First-principles data

Formula, Space group, Theory, Volume per atom [Å³ per atom], experimental value
LiMg2GaSe4, Pmn21, r2SCAN+rVV10, 24.6, -
Fe₂₂WB₆, "F4̄3m, No. 216", r2SCAN meta-GGA, 10.4, -
TlPb, P4/mmm, r2SCAN meta-GGA, 30.6, -
ullmannite-type NiSbSe, -, r2SCAN meta-GGA, 18.9, volume = 18.79 Å³/atom (diffraction)
Pt₂UCaGe₂, "Imm2, No. 44", r2SCAN meta-GGA, 20.0, -
InPO₄, "Pnma, No. 62", HSE06 hybrid DFT, 12.5, InPO4 (Cmcm): volume = 11.75 Å³/atom (diffraction)
BaCaPd, P21/c, r2SCAN meta-GGA, 34.0, -
CdMg₄Te₅, "I4̄, No. 82", HSEsol, 33.2, -
ThK₃F₇, "Cm, No. 8", r2SCAN meta-GGA, 19.7, -
MgIn2Se2S2, R-3m, r2SCAN+rVV10, 25.5, -
Ti₂AlO₅, "C2/m, No. 12", HSE06 hybrid DFT, 10.8, -
Ni₄GeSi₃, "P2₁/m, No. 11", r2SCAN meta-GGA, 12.2, -
ScV2O6, Cm, r2SCAN+U, 13.4, -
Ni₅Co₃, "P2/m, No. 10", r2SCAN meta-GGA, 10.6, -
InAlB₂O₆, "R3̄, No. 148", HSE06 hybrid DFT, 9.1, -
Tl₇Pd₄Ba₃, "C2/m, No. 12", r2SCAN meta-GGA, 26.8, -
Al₁₀Fe₂La, "Cmcm, No. 63", r2SCAN meta-GGA, 15.9, -
CaNi5, P6/mmm, r2SCAN meta-GGA, 13.4, -
NaAgPdSe2, C2/m, r2SCAN+rVV10, 22.8, -
Sr₅Ge₂Bi, "I4/mcm, No. 140", r2SCAN meta-GGA, 34.4, -
Nb₃KO₈, "Pmmn, No. 59", HSE06 hybrid DFT, 15.6, Nb3KO8 (Cmcm): volume = 14.91 Å³/atom (diffraction)
BaPd3As, Imma, r2SCAN meta-GGA, 21.8, -
HgMg₄S₅, "R3m, No. 160", r2SCANh, 23.2, -
GaZn₂AgSe₄, "I4̄2m, No. 121", r2SCAN+rVV10, 23.5, -
Ti₄LiO₈, "F4̄3m, No. 216", r2SCAN meta-GGA, 11.3, -
GaCuSiSe₄, "I4̄, No. 82", r2SCAN meta-GGA, 23.3, -
MnMg₂BiO₆, "P1, No. 1", r2SCAN+U, 11.2, -
In₂CuAsS₂, "I4̄m2, No. 119", HSE06 hybrid DFT, 23.8, -
Gd3Si2O8Br, Ima2, r2SCAN meta-GGA, 14.2, -
Nb₃SBr₆Cl, "P3m1, No. 156", r2SCAN+rVV10, 24.8, -
Hg₈Te₇Se, "F4̄3m, No. 216", r2SCAN+rVV10, 34.1, -
β-Mn-type Al₂Mo₃C, -, GGA-PBEsol, 13.2, -